scandium orthotantalate (P4̄m2, #115) by DFT-PBE (remark: without LO-TO splitting) => highest zone-center phonon 658 cm-1
MnFeCoNi9 (Amm2) by DFT (LDA) => density of states within about 0.4 eV of the Fermi level 1.159 states/eV per atom, spin polarisation near the Fermi level -42.68 %, largest spin moment on one atom 3.009 μB
K2GeF6 (P-3m1) by MACE-MPA-0 (machine-learned potential) (remark: without LO-TO splitting) => highest zone-center phonon 563 cm-1 [measured: highest zone-centre phonon = 630 cm⁻¹ (powder, Raman)]
CaIrO3-type magnesium metagermanate by rigid-ion Morse (force field) => volume 9 Å³/atom [measured: MgGeO3 (C2/c): volume = 10.88 Å³/atom (293 K, diffraction)]
ordered Ta₀.₄Nb₀.₆C (P6̄m2, #187) by DFT-PBEsol => density of states within about 0.2 eV of the Fermi level 0.791 states/eV per atom
NbWCN (Pmm2), -3% biaxial strain in the (010) plane by DFT-r2SCAN (remark: without LO-TO splitting) => highest zone-center phonon 709 cm-1
Ru₂ZrBa₃O₉ (P4/mmm, #123) by DFT-PBEsol => magnetic moment 0.3 μB/atom
Cd₃SSeTe (P3m1, #156), (0001)-plane biaxial strain: +3%, cell clamped out of plane by DFT-r2SCAN => energy relative to the unstrained cell 16.02 meV/atom, mean in-plane stress, positive in tension 2.964 GPa
Al (Fm-3m) by RPBE => volume 16 Å³/atom [measured: volume = 16.60 Å³/atom (diffraction)]
ScInGa2O6 (Cm) by SevenNet-0+D3(BJ) (machine-learned potential) => bulk modulus 118 GPa
GaCdMn₆C₂ (P4/mmm, #123) by DFT-r2SCAN (remark: doubtful: it includes the strain energy of another functional's geometry) => formation energy -0.1 eV/atom
NbTi₂N₂ (R3m, #160) by DFT-r2SCAN => density of states within about 0.2 eV of the Fermi level 0.390 states/eV per atom
IrPtGe2 (Pmn21), -1.6% biaxial strain in the (001) plane by DFT-PBEsol => volume 15 Å³/atom
ordered Zn₀.₂₅Cd₀.₇₅S (Cm, #8), under uniaxial strain of +2% in the [001] direction by DFT-PBEsol => lattice constant a 14.92 Å, lattice constant b 3.983 Å, lattice constant c 7.130 Å, density 4.728 g/cm³, mean distance to the nearest neighbour 2.426 Å, shortest distance from S to its first shell of neighbours 2.346 Å
rhenium (P6₃/mmc, #194), under uniaxial strain of +3% in the [0001] direction by DFT-PBEsol => lowest optical phonon at the zone centre (negative if imaginary) 84.74 cm⁻¹
lanthanum lutetium oxide (P3m1, #156) by DFT-PBEsol => elastic constant C13 90.56 GPa, elastic constant C33 156.3 GPa, elastic constant C44 71.02 GPa, Poisson's ratio (Hill average) 0.390, longitudinal speed of sound in a polycrystal 4.609 km/s, transverse speed of sound in a polycrystal 1.957 km/s
MnSnBi (Fmmm), -2.25% biaxial strain in the (010) plane by DFT-r2SCAN => density of states within about 0.2 eV of the Fermi level 0.551 states/eV per atom, spin polarisation near the Fermi level -30.97 %, largest spin moment on one atom 3.594 μB
ordered Sn₁.₅Ge₁.₅As₄ (R3̄m, #166), under an applied pressure of 2 GPa by DFT-PBE => density of states within about 0.4 eV of the Fermi level 0.564 states/eV per atom
ordered Sc₀.₅Ga₀.₅N (P3m1, #156) by DFT-r2SCAN => electron effective mass 0.22 m_e
In2Ga2AlN5 (C222) by GFN1-xTB (tight binding) => volume 14 Å³/atom
Co₁₂TaMo₃ (R3̄m, #166) by SevenNet-0 (machine-learned potential) => bulk modulus 252 GPa
MgCoO2 (P3m1) by CHGNet 0.3.0 (machine-learned potential) (remark: not the ground state) => bulk modulus 92 GPa
MoWCd₂O₈ (P2, #3), under uniaxial strain of +1.2% in the [001] direction by DFT-PBEsol => longest distance from Mo to its first shell of neighbours 1.912 Å, mean transverse strain -0.438 %
GaInAg₂S₄ (I4̄, #82), under uniaxial strain of -1.6% in the [001] direction by PBE+D3(BJ) => calculated smallest direct gap 0.660 eV